{"formula": "Cd2Pr", "sg": "P6/mmm", "xc": "PBEsol", "average volume per atom [A^3/atom]": 23.0, "lab value": "Cd2Pr (P-3m1): volume 25.29 Å³/atom (diffraction)"}
{"formula": "BaAcO2I", "sg": "I4mm", "xc": "r2SCAN", "average volume per atom [A^3/atom]": 27.4}